formula; symmetry; case; theory; result; experiment
CV2; Pbcn; +2% uniaxial strain along [100]; r2SCAN meta-GGA; "a-axis lattice constant 4.605 Å; cell length b 5.692 Å; unit cell dimension c 5.002 Å; theoretical density 5.770 g/cc; mean nearest-neighbour distance 2.007 Å; minimum distance from V to its nearest neighbors 2.007 Å"; "CV2 (Pbcn): a = 4.57, b = 5.742, c = 5.026 Å (diffraction, on the paper's own axes); unstrained CV2 (hexagonal close-packed, P63/mmc): density = 5.665 g/cm³"
ordered Ga0.875Al0.125Te0.375Se0.625; P3m1; -1.5% biaxial strain in the (0001) plane; r²SCAN+D3(BJ); "a-axis lattice constant 3.819 Å; unit cell dimension c 33.10 Å; theoretical density 5.134 g/cc; mean nearest-neighbour distance 2.477 Å; minimum distance from Te to its nearest neighbors 2.595 Å; distance from tellurium to the furthest atom in its first coordination sphere 2.598 Å"; -
Li4BaSb2; R-3m; -; HSE06 hybrid DFT; "a-axis lattice constant 4.754 Å; unit cell dimension c 26.31 Å; theoretical density 3.952 g/cc; mean nearest-neighbour distance 2.899 Å"; -
HgZn5Se3Te3; P3m1; at 1.5 GPa; r2SCAN meta-GGA; "a-axis lattice constant 4.176 Å; unit cell dimension c 20.67 Å; theoretical density 6.100 g/cc; mean nearest-neighbour distance 2.511 Å; minimum distance from Hg to its nearest neighbors 2.639 Å; distance from mercury to the furthest atom in its first coordination sphere 2.769 Å"; -
NiIrSr; Imma; -; r2SCAN meta-GGA; "a-axis lattice constant 5.247 Å; cell length b 5.373 Å; unit cell dimension c 7.580 Å; theoretical density 10.52 g/cc; mean nearest-neighbour distance 2.794 Å"; -
Co4FePtNi12; P-1; +2% uniaxial strain along [100]; DFT (PBEsol); "a-axis lattice constant 4.386 Å; cell length b 6.531 Å; unit cell dimension c 7.376 Å; theoretical density 10.13 g/cc; mean nearest-neighbour distance 2.424 Å; minimum distance from Ni to its nearest neighbors 2.401 Å"; -
zinc orthosilicate phase II; -; -3% uniaxial strain along [001]; DFT (PBEsol); "a-axis lattice constant 7.117 Å; unit cell dimension c 6.244 Å; theoretical density 4.680 g/cc; mean nearest-neighbour distance 1.735 Å; minimum distance from Zn to its nearest neighbors 1.958 Å; distance from zinc to the furthest atom in its first coordination sphere 1.961 Å"; "unstrained Zn2SiO4 (I-42d): a = 7.007, c = 6.464 Å (diffraction structure refinement); unstrained Zn2SiO4 (willemite, R-3): density = 4 g/cm³ (specific gravity)"
Sn2HfSe6; R-3; +1% biaxial strain in the (0001) plane; HSE06+D3; "a-axis lattice constant 6.652 Å; unit cell dimension c 19.11 Å; theoretical density 6.054 g/cc; mean nearest-neighbour distance 2.700 Å; minimum distance from Sn to its nearest neighbors 2.705 Å; distance from tin to the furthest atom in its first coordination sphere 2.706 Å"; -